formula; space group; method; result; measured
Ca₂YbTl₂H₂; I4/mmm; PBEsol; "lowest principal resistivity ρ_min at 300 K (phonon scattering only) 15.29 micro-ohm cm; ρ_max/ρ_min over crystal directions 3.56; resistivity due to phonon scattering at 77 K, calculated with Ziman's formula 4.57 micro-ohm cm; phonon-limited (1/ρ)(dρ/dT) at T = 300 K 0.35 % per K; Drude relaxation time at 300 K 13.1 fs; unscreened plasma energy ħω_p calculated with the PBEsol functional 4.31 eV"; -
MgTi₄C₂S; P6̄m2; PBEsol; "lowest principal resistivity ρ_min at 300 K (phonon scattering only) 15.71 micro-ohm cm; ρ_max/ρ_min over crystal directions 4.11; resistivity due to phonon scattering at 77 K, calculated with Ziman's formula 1.77 micro-ohm cm; phonon-limited (1/ρ)(dρ/dT) at T = 300 K 0.42 % per K; Drude relaxation time at 300 K 26.2 fs; unscreened plasma energy ħω_p calculated with the PBEsol functional 2.98 eV"; -
BaYbIn4; P-6m2; PBEsol; "lowest principal resistivity ρ_min at 300 K (phonon scattering only) 37.73 micro-ohm cm; ρ_max/ρ_min over crystal directions 2.73; resistivity due to phonon scattering at 77 K, calculated with Ziman's formula 10.64 micro-ohm cm; phonon-limited (1/ρ)(dρ/dT) at T = 300 K 0.34 % per K"; -
B2 IrAl; Pm3̄m; PBEsol; "lowest principal resistivity ρ_min at 300 K (phonon scattering only) 3.39 micro-ohm cm; ρ_max/ρ_min over crystal directions 1.00; ρ(300 K) for 8 nm × 8 nm wire 38.0 micro-ohm cm"; -
MnP-type nickel monosilicide; Pnma; PBEsol; "lowest principal resistivity ρ_min at 300 K (phonon scattering only) 8.58 micro-ohm cm; ρ_max/ρ_min over crystal directions 1.06; resistivity due to phonon scattering at 77 K, calculated with Ziman's formula 0.99 micro-ohm cm; phonon-limited (1/ρ)(dρ/dT) at T = 300 K 0.39 % per K; Drude relaxation time at 300 K 19.4 fs; unscreened plasma energy ħω_p calculated with the PBEsol functional 5.35 eV"; plasma energy = 3.8 eV (Drude fit to optical constants)
GaHf₂SbTe₂; P4̄m2; PBEsol; "lowest principal resistivity ρ_min at 300 K (phonon scattering only) 29.83 micro-ohm cm; ρ_max/ρ_min over crystal directions 3.09; resistivity due to phonon scattering at 77 K, calculated with Ziman's formula 6.73 micro-ohm cm; phonon-limited (1/ρ)(dρ/dT) at T = 300 K 0.354 % per K; Drude relaxation time at 300 K 35.1 fs; unscreened plasma energy ħω_p calculated with the PBEsol functional 1.90 eV"; -
hexagonal vanadium diboride; -; PBEsol; "lowest principal resistivity ρ_min at 300 K (phonon scattering only) 6.22 micro-ohm cm; ρ_max/ρ_min over crystal directions 1.34; ρ(300 K) for 8 nm × 8 nm wire 13.8 micro-ohm cm"; -
scandium bismuthide (ScBi); P6₃/mmc; r2SCAN; "lowest principal resistivity ρ_min at 300 K (phonon scattering only) 21.51 micro-ohm cm; ρ_max/ρ_min over crystal directions 1.37; r2SCAN electron-phonon resistivity at 77 K in the Ziman approximation 3.52 micro-ohm cm; temperature coefficient of the phonon-limited resistivity at 300 K in r2SCAN 0.36 % per K; r2SCAN Drude scattering time τ at 300 K 42.8 fs; r2SCAN plasma frequency 2.20 eV"; -